compound & space group & case & measured & functional & result \\
\hline
B33 ZrNi & Cmcm & under 5 GPa pressure & - & DFT-PBEsol & maximum distance from Ni to its first-shell neighbors 2.708 angstrom; relative volume change -3.087 % \\
LiGaO$_2$ & R3m & - & LiGaO2 (orthorhombic, Pna21): band gap 5.6 eV & MS2 & calculated bandgap energy 1.15 eV \\
TiOCl & Pmmn & +3% biaxial strain in the (001) plane & - & DFT (r2SCAN) & electronic density of states near the Fermi level (within about 0.2 eV) 0.528 states/eV per atom \\
tetragonal SnO & - & biaxially strained by +0.5% in the (001) plane & - & PBE+D3(BJ) & lattice strain Δd/d$_0$ of the (001) planes -0.341 % \\
CuCr2Se4 & Fd-3m & - & saturation moment per atom 0.68 μB (5 K, magnetometry) & DFT (LDA) & total magnetic moment per atom 0.73 Bohr magnetons per atom \\
ilmenite-type MnSnO$_3$ & - & - & - & PBE+U & largest local spin magnetic moment μ$_{spin}$ 4.482 μB \\
AgF$_2$H & R$\bar{3}$m & - & - & WC & calculated smallest valence-to-conduction band gap at the same k-point 1.663 eV \\
Na$_3$CuI$_4$ & R$\bar{3}$m & under 0.5 GPa pressure & - & HSEsol & calculated smallest valence-to-conduction band gap at the same k-point 3.295 eV \\
ScTlMo$_2$O$_8$ & P$\bar{3}$m1 & - & - & DFT-PBEsol & volume 17.9 Å³/atom \\
γ-CuBr & - & biaxially strained by +2% in the (001) plane & - & PET-OMAD-S (machine-learned potential) & strain energy 1.396 meV per atom; avg. in-plane stress (+ = tension) 0.491 GPa \\
Cs$_2$AlGaS$_4$ & C2 & biaxially strained by +2.4% in the (001) plane & - & DFT (r2SCAN) & volume 32.6 Å³/atom \\
MgCu$_5$S$_3$Se$_3$ & P3m1 & - & - & DFT (r2SCAN) & volume 19.5 Å³/atom \\
PbSnSSe & P4/mmm & - & - & PET-OMat-S (machine-learned potential) & volume 27.6 Å³/atom \\
PdNi3GeSi3 & Pm & +2% biaxial strain in the (100) plane & - & DFT (r2SCAN) & volume 13.3 Å³/atom \\
In$_2$AsP & P$\bar{4}$m2 & (001) biaxial strain, ε$_∥$ = +2.4%, ε$_⊥$ = 0 & - & GFN1-xTB (tight binding) & lowest ω$_{opt}$(Γ) (< 0 if imaginary) 47.34 cm⁻¹ \\
CoTa$_2$O$_6$ & C2/m & biaxially strained by -2.4% in the (001) plane & - & DFT-PBEsol & total magnetic moment per atom 0.33 Bohr magnetons per atom \\